Computed values

GaAlTe5 [I-4, #82] by DFT-r2SCAN → computed smallest direct gap 1.732 eV
trigonal Se [P3121] by r²SCAN+D3(BJ) → computed smallest direct gap 1.286 eV; vs measured: smallest direct gap 1.95 eV (at an unstated temperature)
CdLiNaO2 [P3m1, #156], (11-20)-plane biaxial strain: -3% by DFT-HSE06 → computed smallest direct gap 2.517 eV
Zn3HgTeSe3 [Pm, #6] by rSCAN → computed smallest direct gap 0.786 eV
ZnSr2O3 [Immm, #71] by DFT (LDA) → computed smallest direct gap 0.932 eV
3R-WS2 [R3m], -2.4% uniaxial strain along [1-100], other dimensions held by GFN1-xTB (tight binding) (remark: doubtful: it relaxed to a cell whose proportions differ from the given one's by over 8%) → computed smallest direct gap 2.101 eV; vs measured: unstrained WS2 (3R, R3m): smallest direct gap 2.06 eV (77 K, A exciton transition energy, exciton binding not added)
B2NP [P-4m2, #115], at 6 GPa by PBE0 → computed smallest direct gap 2.071 eV
Sn2RbCsO3 [R-3m, #166] by QSGW → computed smallest direct gap 2.890 eV
In2SbPS6 [Pmn21, #31] by DFT-HSE06 → computed smallest direct gap 1.805 eV
In3Al2P2Sb3 [R3m], -1.5% biaxial strain in the (0001) plane by DFT-HSE06 → computed smallest direct gap 0.323 eV
ZnLa2O4 [I4/mmm, #139] by DFT (LDA) → computed smallest direct gap 1.580 eV
Al2InSc2N5 [R3m, #160] by evGW@r²SCAN → computed smallest direct gap 3.365 eV
HfBaAs2O8 [C2/m, #12], at 8 GPa by DFT-r2SCAN → computed smallest direct gap 4.751 eV
r-BS [R-3m] by PBE0 → computed smallest direct gap 5.022 eV
stannite Cu2CdSiTe4 [I-42m], +1.5% biaxial strain in the (001) plane, other dimensions held by B3LYP+SOC → computed smallest direct gap 1.037 eV, energy relative to the unstrained cell 3.847 meV/atom, mean in-plane stress, positive in tension 1.330 GPa
Ga3BP3As [Amm2, #38], in the Ga3BP3Sb lattice by DFT-r2SCAN → computed smallest direct gap 1.040 eV